DFT results

r²SCAN+SOC predicts that tetragonal SrAgF4 (space group I4/mcm, #140) has a near-Fermi-level density of states (DOS, window half-width ≈ 0.4 eV) of 0.453 states/eV per atom.
HSE03 predicts that cubic AlLa (space group Pm-3m, #221) has a calculated energy gap of 0.00 eV. When AlLa (Cmcm) is measured, the band gap is 0 eV (a metal, no gap).
HSEsol gives orthorhombic RaAlInTe4 (space group I222, #23) (-1.2% uniaxial strain parallel to [100]) a calculated energy gap of 1.84 eV.
PET-MAD-S 1.6 (machine-learned potential) gives orthorhombic K2Na4BiAs (space group Pmm2, #25) a bulk modulus B of 14 GPa.
DFT (PBEsol) predicts that La3SbBiAs (space group C2/c) (at 2 GPa) has a near-Fermi-level density of states (DOS, window half-width ≈ 0.4 eV) of 0.225 states/eV per atom.
r2SCAN meta-GGA gives orthorhombic MnFeNi4 (space group Pmmm, #47) a mean atomic volume of 11.3 Å^3/atom.
r²SCAN+D3(BJ)-ATM gives K2Li2ZrSe4 (space group C2/m) (remark: doubtful) a hole effective mass (harmonic mean over directions) of 0.608 mₑ.
DFT (PBEsol) gives tetragonal Ti2TaN3 (space group I4/mmm, #139) a calculated energy gap of 0.00 eV.
SG4 predicts that monoclinic Mo2GeSi3 (space group C2, #5) has a near-Fermi-level density of states (DOS, window half-width ≈ 0.2 eV) of 0.250 states/eV per atom.
r2SCAN meta-GGA predicts that orthorhombic K2SnGeTe4 (space group Fmm2, #42) (remark: without LO-TO splitting) has a highest optical phonon frequency at Γ of 227 cm-1.
PET-OMat-S (machine-learned potential) gives HfRuPdGa (space group I-4m2) a second-order elastic constant C44 of 78.61 GPa, a polycrystalline Poisson's ratio ν (Hill average) of 0.347, a speed of sound (longitudinal, polycrystalline) of 4.626 km s⁻¹, a polycrystalline transverse sound velocity of 2.241 km s⁻¹ and a Θ_D (elastic) of 298.3 K.
SevenNet-l3i5 (machine-learned potential) predicts that D022 VPd3 (+4.5% [100]/[001] shear strain) (remark: without LO-TO splitting) has a highest optical phonon frequency at Γ of 232 cm-1.